Experimentally, GaAs (F-43m) has a volume of 22.59 Å³/atom (diffraction). zinc blende gallium monoarsenide [#216] was studied in PBEsol, where its volume equals 22.6 Å^3/atom.
Within PET-OMAD-S (machine-learned potential), Rb2SrMgSb2 [P-4m2] is found to have a volume of 38.4 Å^3/atom.
CaMgSe2 [#123] was studied in AM05, where its volume equals 23.4 Å^3/atom.
Within PBEsol, MoSiGe [#153] is found to have a volume of 14.0 Å^3/atom.
MoAu3 [#59] was studied in PBEsol, where its volume equals 16.6 Å^3/atom.
AlGa11 [Cm] was studied in PBEsol, where its volume equals 21.7 Å^3/atom.
Within PBEsol, V6CrMo3 [#38] is found to have a volume of 13.4 Å^3/atom.
Within GFN1-xTB (tight binding), B5N4P [#119] is found to have a volume of 7.0 Å^3/atom.